DFT results

InBNP (space group P3m1); DFT (r2SCAN); calculated density: 5.100 g/cm3; average distance from each atom to its closest neighbor: 1.821 Å; lattice constant a: 3.359 Å; lattice parameter c: 5.686 Å; mean P-site bond distance (CN = 3): 2.069 Å
VMo3S8 (space group P-6m2); rev-vdW-DF2; calculated density: 4.666 g/cm3; average distance from each atom to its closest neighbor: 2.395 Å; lattice constant a: 3.166 Å; lattice parameter c: 24.40 Å; mean V-site bond distance (CN = 6): 2.353 Å
BaSrZr2O6 (space group Amm2); DFT (PBEsol); calculated density: 5.792 g/cm3; average distance from each atom to its closest neighbor: 2.213 Å; lattice constant a: 8.318 Å; b: 5.884 Å; lattice parameter c: 5.898 Å; mean Zr-site bond distance (CN = 6): 2.083 Å
hexagonal nickel selenide; rev-vdW-DF2; calculated density: 7.483 g/cm3; average distance from each atom to its closest neighbor: 2.493 Å; lattice constant a: 3.684 Å; lattice parameter c: 5.197 Å; minimum pair distance r_min around Ni sites: 2.493 Å; vs expt.: density 7.2 g/cm³ (hexagonal, 298 K), a = 3.661, c = 5.356 Å (hexagonal NiAs type, 293 K, powder X-ray diffraction)
Se2MoO9 (space group Cmmm); DFT (PBE); calculated density: 4.059 g/cm3; average distance from each atom to its closest neighbor: 1.841 Å; lattice constant a: 7.002 Å; b: 12.47 Å; lattice parameter c: 3.730 Å; mean Se-site bond distance (CN = 6): 1.850 Å
CdMgSn2O6 (space group R3); DFT (PBE); calculated density: 6.219 g/cm3; average distance from each atom to its closest neighbor: 2.091 Å; lattice constant a: 5.449 Å; lattice parameter c: 14.64 Å; mean Mg-site bond distance (CN = 3): 2.105 Å
Zr2NbRu3Si3 (space group Amm2); DFT (PBEsol); calculated density: 8.039 g/cm3; average distance from each atom to its closest neighbor: 2.538 Å; lattice constant a: 3.678 Å; b: 11.22 Å; lattice parameter c: 6.633 Å; mean Nb-site bond distance (CN = 11): 2.833 Å
InAuO (space group P4/mmm); DFT (PBEsol); calculated density: 10.62 g/cm3; average distance from each atom to its closest neighbor: 2.322 Å; lattice constant a: 3.336 Å; lattice parameter c: 4.606 Å; mean Au-site bond distance (CN = 4): 2.359 Å
BaNiSTe (space group Pmm2); DFT (PBEsol); calculated density: 5.953 g/cm3; average distance from each atom to its closest neighbor: 2.613 Å; b: 4.657 Å; lattice parameter c: 9.379 Å; average distance from the Ni site to the atoms in its nearest-neighbour shell: 2.426 Å
GaInN2 (space group R-3m); DFT (PBE); calculated density: 7.744 g/cm3; average distance from each atom to its closest neighbor: 2.217 Å; lattice constant a: 3.178 Å; lattice parameter c: 15.64 Å; mean Ga-site bond distance (CN = 6): 2.182 Å
AlBP2 (space group P3m1); rev-vdW-DF2; calculated density: 2.733 g/cm3; average distance from each atom to its closest neighbor: 2.157 Å; lattice constant a: 3.378 Å; lattice parameter c: 12.26 Å; average distance from the P site to the atoms in its nearest-neighbour shell: 2.170 Å
galena (lead sulfide) (space group Fm-3m), uniaxial strain ε = +1.2% along [001]; DFT (PBEsol); calculated density: 7.649 g/cm3; average distance from each atom to its closest neighbor: 2.949 Å; shortest center-to-vertex distance in the Pb coordination polyhedron: 2.949 Å; longest Pb–X distance (X = first-shell neighbor): 2.987 Å; average transverse strain: -0.113 %; vs expt.: unstrained PbS (cubic, Fm-3m): density 7.6 g/cm³ (298 K)
CuSnO2 (space group P4mm); PBE+D3(BJ); calculated density: 5.815 g/cm3; average distance from each atom to its closest neighbor: 2.032 Å; lattice constant a: 3.847 Å; lattice parameter c: 4.133 Å; mean Cu-site bond distance (CN = 4): 1.955 Å
Zn2AgAl (space group F-43m); DFT (PBE); calculated density: 6.743 g/cm3; average distance from each atom to its closest neighbor: 2.769 Å; lattice constant a: 6.396 Å; mean Zn-site bond distance (CN = 8): 2.769 Å
Ru4Sn3Si (space group R3); DFT (r2SCAN); calculated density: 10.06 g/cm3; average distance from each atom to its closest neighbor: 2.518 Å; lattice constant a: 7.276 Å; lattice parameter c: 8.518 Å; mean Sn-site bond distance (CN = 13): 2.928 Å
zinc-blende cadmium telluride; PBE+D3(BJ); calculated density: 5.756 g/cm3; average distance from each atom to its closest neighbor: 2.823 Å; lattice constant a: 6.518 Å; minimum pair distance r_min around Cd sites: 2.823 Å; vs expt.: density 5.86 g/cm³ (cubic), a = 6.48 Å (β, cubic)